Simulation summary

* InGaAl3N5 in R3m, +1.5% biaxial strain in the (0001) plane: r²SCAN volume 11.9 Å³/atom
* Cr2Fe in Cmcm: r²SCAN (remark: doubtful) volume 11.6 Å³/atom
* hexagonal yttrium disilicide, under uniaxial strain of +2.4% in the [1-100] direction: HISS volume 18.6 Å³/atom [observed: unstrained YSi2 (P6/mmm): volume = 17.53 Å³/atom (diffraction)]
* tin silicide SnSi5 in I-4m2, #119, pressurized to 3 GPa: WC volume 21.7 Å³/atom